r2SCAN0 run on Cs2AgAuI3Cl3 (Amm2), Amm2 order with 67% unlike pairs finished: theoretical bandgap energy = 1.87 eV
vdW-DF-cx run on MgSiAs2 (Pna21) finished: theoretical bandgap energy = 1.54 eV [experimental value: MgSiAs2 (I-42d): optical gap = 1.83 eV (at an unstated temperature)]
PBEsol run on CrFeCo₂N₄ (Cm), (001) plane strained biaxially by -1% finished: theoretical bandgap energy = 0.00 eV
PBEsol run on Sn₃S₂Se (Immm) finished: theoretical bandgap energy = 0.00 eV
GW (G₀W₀@PBE) run on cubic tungsten(VI) oxide finished: theoretical bandgap energy = 0.86 eV [experimental value: WO3 (phase not stated): band gap = 2.8 eV (orthorhombic)]
LDA run on MoSTe, 2D form, in-plane εxx = εyy = +1.5% finished: theoretical bandgap energy = 0.74 eV
PBEsol run on ordered Ge₁.₅Si₁.₅N₄ (Pm), (010) plane strained biaxially by +1% finished: theoretical bandgap energy = 3.11 eV
r2SCAN run on PtNi₃GeSi₃ (Pm), +3% [100] uniaxial strain, lateral dimensions fixed finished: theoretical bandgap energy = 0.00 eV
HSE06 run on GeTiO₄ (Cmmm) finished: theoretical bandgap energy = 2.89 eV
r2SCAN run on Ni6SbTe2 (I4mm), +3.38% shear strain between [001] and [100] finished: theoretical bandgap energy = 0.00 eV
PBE run on tetragonal hafnia, uniaxially strained by +1.5% along [100] finished: theoretical bandgap energy = 4.61 eV [experimental value: unstrained HfO2 (phase not stated): band gap = 5.9 eV]
PBEsol run on orthorhombic MgSiN2 (Pna21), -1% biaxial strain in the (100) plane finished: theoretical bandgap energy = 4.15 eV [experimental value: unstrained MgSiN2 (Pna21): band gap = 5.6 eV (X-ray emission and absorption)]
B3LYP run on CsLuScCAs (P42mc) finished: theoretical bandgap energy = 1.74 eV
PBE+D3(BJ) run on Sr₂PbSnF₈ (P4mm), keeping the Ba₂PbSnF₈ lattice finished: theoretical bandgap energy = 3.58 eV
HSE06@PBE run on silica (I4̄2d), pressure: 8 GPa finished: theoretical bandgap energy = 8.29 eV [experimental value: SiO2 (amorphous, fused silica) at ambient pressure: band gap = 8.7 eV]
HSE06 run on ZrSSe (P3m1) finished: theoretical bandgap energy = 1.09 eV [experimental value: ZrSSe (P-3m1): band gap = 1.46 eV (single crystal, n-type, approximate)]